Simulation summary

1. beta-BiI, uniaxial [100] strain of +2.25%: PBE+D3(BJ) V/N 39.7 A^3/atom; vs measured: unstrained BiI (C2/m): volume = 39.78 Å³/atom (diffraction)
2. K2Tl3FeO4 (Ibam): PBE+U V/N 28.2 A^3/atom
3. GaInAl2O6 (P-3m1): PBEsol elastic stiffness constant C13 127.3 GPa, elastic stiffness constant C33 345.5 GPa, elastic stiffness constant C44 118.5 GPa, Poisson's ratio (Hill) 0.300, longitudinal acoustic velocity (polycrystalline average) 7.821 km/s, polycrystalline shear wave velocity 4.181 km/s
4. orthorhombic tridymite (SiO2) (C2221), +4.5% uniaxial strain along [010]: GW (G0W0 from PBEsol) computed Eg (direct) 8.640 eV; vs measured: unstrained SiO2 (P42/mnm): optical gap = 8.75 eV (single crystal, 290 K, optical absorption threshold)
5. In2GaB2P5 (R3m): PET-OMat-S (machine-learned potential) elastic stiffness constant C44 37.62 GPa, Poisson's ratio (Hill) 0.285, Vickers hardness HV from an empirical formula 6.032 GPa, longitudinal acoustic velocity (polycrystalline average) 5.640 km/s, polycrystalline shear wave velocity 3.094 km/s, Debye temperature from elastic wave velocities 385.3 K
6. ordered HgS0.5Se0.5 (R-3m), keeping the Pb2SSe lattice: HSE06 computed band-gap energy 0.00 eV
7. PbGe3 (P3m1), keeping the SnGe3 lattice: r2SCAN DOS near EF (about ±0.2 eV) 0.125 states/eV per atom
8. In2AlP2As (P3m1): LDA computed Eg (direct) 0.508 eV